With DFT-PBEsol, we obtain for Hf<sub>2</sub>MoNbO<sub>8</sub> (Amm2, #38) an atomic volume of 10 Å^3/atom.
Calculations on Mo4SSe7 (Pm) (+1.2% uniaxial strain along [100]) with PET-MAD-S 1.6+D3(BJ) (machine-learned potential) yield an atomic volume of 21 Å^3/atom.
Calculations on Mo<sub>2</sub>W (Fmmm, #69) with DFT-PBE yield an atomic volume of 16 Å^3/atom.
Calculations on D1a MoNi<sub>4</sub> with PET-OMat-S (machine-learned potential) yield an atomic volume of 12 Å^3/atom. When it is measured, the volume is 11.66 Å³/atom (diffraction).